First-principles data

Within MS2, zinc-blende CdSe [F-43m] is found to have a lattice parameter a of 6.110 angstrom. In experiments on CdSe (F-43m), a = 6.077 Å (zinc blende).
Within PBE0, ZrSnS<sub>3</sub> [Pnma] is found to have a lattice parameter a of 9.491 angstrom, a cell length b of 3.729 angstrom and a cell length c of 14.284 angstrom. In the lab, ZrSnS3 (Pnma) shows a = 9.188, b = 3.717, c = 13.839 Å (diffraction, on the paper's own axes).
Within MS2, α-Sb<sub>5</sub>O<sub>7</sub>I is found to have a lattice parameter a of 6.804 angstrom, a cell length b of 12.842 angstrom, a cell length c of 13.497 angstrom and a lattice angle β of 121.32 degrees.
beta-HfB<sub>2</sub>O<sub>5</sub> was studied in vdW-DF3-opt2, where its lattice parameter a equals 4.387 angstrom, its cell length b equals 6.920 angstrom, its cell length c equals 8.984 angstrom and its lattice angle β equals 90.76 degrees. In experiments on HfB2O5 (P21/c), a = 4.385, b = 6.906, c = 8.976 Å (X-ray diffraction, on the paper's own axes).
GdIn<sub>3</sub> [Pm-3m] was studied in RPBE, where its lattice parameter a equals 4.737 angstrom. Experimentally, it has a = 4.606 Å (powder, 297 K, X-ray diffraction).
LiBa<sub>4</sub>Ga<sub>5</sub>Se<sub>12</sub> [P-42<sub>1</sub>c] was studied in vdW-DF-cx, where its lattice parameter a equals 13.591 angstrom and its cell length c equals 6.503 angstrom. In the lab, LiBa4Ga5Se12 (P-421c) shows a = 13.591, c = 6.515 Å (93 K, diffraction).
Within SCAN, Pd<sub>3</sub>P<sub>2</sub>S<sub>8</sub> [P-3m1] is found to have a lattice parameter a of 7.008 angstrom and a cell length c of 7.298 angstrom. In experiments on it, a = 6.836, c = 7.239 Å (trigonal, single crystal).
CdP<sub>4</sub> [P2<sub>1</sub>/c] was studied in r2SCANh, where its lattice parameter a equals 5.285 angstrom, its cell length b equals 5.170 angstrom, its cell length c equals 7.644 angstrom and its lattice angle β equals 99.31 degrees. As measured, it has a = 5.27, b = 5.19, c = 7.66 Å (X-ray diffraction, on the paper's own axes).
Cs2Hg3I8 [Cm] was studied in SCAN, where its lattice parameter a equals 7.455 angstrom, its cell length b equals 22.216 angstrom, its cell length c equals 7.803 angstrom and its lattice angle β equals 109.77 degrees.
TbInO<sub>3</sub> [P6<sub>3</sub>cm] was studied in rev-vdW-DF2, where its lattice parameter a equals 6.330 angstrom and its cell length c equals 12.324 angstrom. Measurements on it find a = 6.309, c = 12.307 Å (273 K, diffraction).
Within LDA, La<sub>4</sub>Cu<sub>6</sub>MnS<sub>10</sub> [P-1] is found to have a lattice parameter a of 6.395 angstrom, a cell length b of 7.157 angstrom, a cell length c of 8.629 angstrom, an interaxial angle alpha of 83.30 degrees, a lattice angle β of 74.18 degrees and a γ of 89.83 degrees.
LiZnN [F-43m] was studied in optB86b-vdW, where its lattice parameter a equals 4.887 angstrom. Measurements on it find a = 4.877 Å (C1_b, ordered).